First-principles data

Calculations on rhombohedral Sb2Te3 (antimony telluride) (R-3m, No. 166) with HSE06+D3 yield a calculated energy gap of 0.20 eV. Measurements on it find a band gap of 0.28 eV. With DFT (r2SCAN), we obtain for ScW2C3 (P63/mmc) a shear modulus G of 193 GPa and a modulus of elasticity in tension of 479 GPa.